Computed values

Ta2Be in I4/mcm was studied in GGA-PBEsol, where its E_f equals -0.1 eV/atom.
Within GGA-PBEsol, δ-SnAu in P6_3/mmc (remark: doubtful: it includes the strain energy of another functional's geometry) is found to have an E_f of -0.2 eV/atom. Experimentally, it has a formation enthalpy of -30.8 kJ/mol (solution calorimetry).